Simulation summary

formula  space group  case  theory  remark  result  experiment
AuRhO2  R-3m  -  RPA@r²SCAN  -  formation energy -0.6 eV per atom  -
SnCd$_{3}$STe$_{3}$  Pm, no. 6  -  PBEsol  without LO-TO splitting  highest zone-center phonon frequency 189 cm⁻¹  -
calcio-olivine (Ca$_{2}$SiO$_{4}$)  -  -  HSE06  -  calculated smallest direct gap 6.083 eV  -
BaZn$_{2}$O$_{3}$  Immm, no. 71  -  PBEsol  -  transverse speed of sound in a polycrystal 2.849 km/s; elastic Debye temperature 402.8 K  -
SrMg$_{2}$Pb$_{2}$  I4/mmm, no. 139  -  PET-MAD-S 1.6 (machine-learned potential)  -  formation energy -0.3 eV per atom  -
KAuS$_{2}$  P4/mbm, no. 127  -  PBEsol  -  lowest optical phonon at the zone centre (negative if imaginary) 23.46 cm⁻¹; mean electronic relative permittivity 6.632; mean lattice thermal conductivity at 300 K 3.593 W/(m K); lattice thermal conductivity across the c axis at 300 K 0.834 W/(m K); lattice thermal conductivity along the c axis at 300 K 9.112 W/(m K); mean lattice thermal conductivity at 300 K with a single isotope of each element 3.640 W/(m K)  -
w-BN  -  -  optB88-vdW  -  volume 6 Å³ per atom  BN (F-43m): volume 5.91 Å³/atom (diffraction)
SrHfO$_{3}$  R$\bar{3}$, no. 148  -  SevenNet-l3i5 (machine-learned potential)  -  volume 15 Å³ per atom  -
Ni3InSi2  P6/mmm  -  PBEsol  without LO-TO splitting  highest zone-center phonon frequency 393 cm⁻¹  -
CuBS$_{2}$  I$\bar{4}$2d, no. 122  +1% [110] uniaxial strain  HISS  -  calculated band gap 3.2 eV  CuBS2 (I-42d): optical gap 3.61 eV (at an unstated temperature, by diffuse reflectance, on a powder)
Al3Sn  Pm-3m  -  PBEsol+D3(BJ)  -  volume 18 Å³ per atom  -
Li$_{2}$Ca$_{4}$PNSe$_{2}$  I4/mmm, no. 139  -  PBEsol  -  mean electron effective mass 0.25 electron masses  -
Eu$_{2}$Pd$_{3}$  Immm, no. 71  -  PBEsol  -  longitudinal speed of sound in a polycrystal 3.537 km/s; transverse speed of sound in a polycrystal 1.673 km/s; elastic Debye temperature 202.4 K  -
Cu2GeSTe2  Imm2  -  PET-OMat-S (machine-learned potential)  -  bulk modulus 55 GPa  -
Y3Rh2Ag  P4/mmm  +1.5% biaxial strain in the (001) plane, other dimensions held  WC  -  mean in-plane stress, positive in tension 3.143 GPa  -
Sn$_{2}$ZnSSe$_{2}$  P3m1, no. 156  -  HSE06  -  calculated smallest direct gap 1.106 eV  -